First-principles data

HSE06@PBE predicts that SnSi2Ge3 (C222) (+2% biaxial strain in the (001) plane) has a calculated smallest direct gap of 0.676 eV.

r²SCAN gives Ga5InAs6 (P3m1) a calculated smallest direct gap of 0.447 eV.

PBE gives Tl2LiBiCl6 (P4/mmm, #123) (keeping the Cs2LiBiCl6 lattice) a calculated smallest direct gap of 1.689 eV.

PBEsol0 gives Ga4Te2SeS (P3m1) a calculated smallest direct gap of 1.424 eV.

PBEsol gives InGaAl2P4 (R3m, #160) (+1.5% equibiaxial strain in (10-10)) a calculated smallest direct gap of 1.069 eV.

GW (G0W0@PBE) predicts that InAlSb2 (P3m1, #156) has a calculated smallest direct gap of 1.057 eV.

PBEsol gives NbNO (C2/m) a calculated smallest direct gap of 1.843 eV. As measured, NbNO (P21/c) has an optical gap of 2.1 eV (at an unstated temperature, on a film).

GW (G0W0@PBE) gives GaBP2 (P-4m2, #115) (at 5 gigapascals) a calculated smallest direct gap of 1.337 eV.